Simulation summary

[rVV10] triclinic C6H3F5O3Se (P-1, #2), at 0.5 GPa: volume = 11.0 Å³/atom
[LDA] C5H3I2N (Fmm2): volume = 14.5 Å³/atom; vs measured: volume 16.30 Å³/atom (148 K, diffraction)
[PBEsol] tetragonal La2Pd4Ga3Si (P-4m2, #115): volume = 18.8 Å³/atom
[PET-MAD-S 1.6+D3(BJ) (machine-learned potential)] rhombohedral AsCl3 (R-3, #148), at 2 GPa: volume = 25.1 Å³/atom
[r2SCAN] cubic Sn3Bi4 (P-43m, #215), at 2 GPa: volume = 35.9 Å³/atom
[vdW-DF-cx] vacancy-ordered double perovskite Rb2TeBr6: volume = 34.5 Å³/atom
[PBEsol] VAu4 (C2/m), -0.8% biaxial strain in the (001) plane: volume = 16.3 Å³/atom
[PET-OMat-S (machine-learned potential)] tetragonal YPd2Sn2 (I4/mmm, #139): volume = 22.4 Å³/atom
[r2SCAN] monoclinic AuPTe (Cm, #8), -2.4% uniaxial strain along [010] (remark: doubtful: it relaxed to a cell whose proportions differ from the given one's by over 8%): volume = 24.4 Å³/atom
[PBEsol] monoclinic C4H7I2NTe2 (Cc, #9): volume = 16.6 Å³/atom
[LDA] cubic MnNi3S4 (P-43m, #215): volume = 15.7 Å³/atom
[PBEsol] hexagonal ScPd6Si2 (P-62m, #189): volume = 14.6 Å³/atom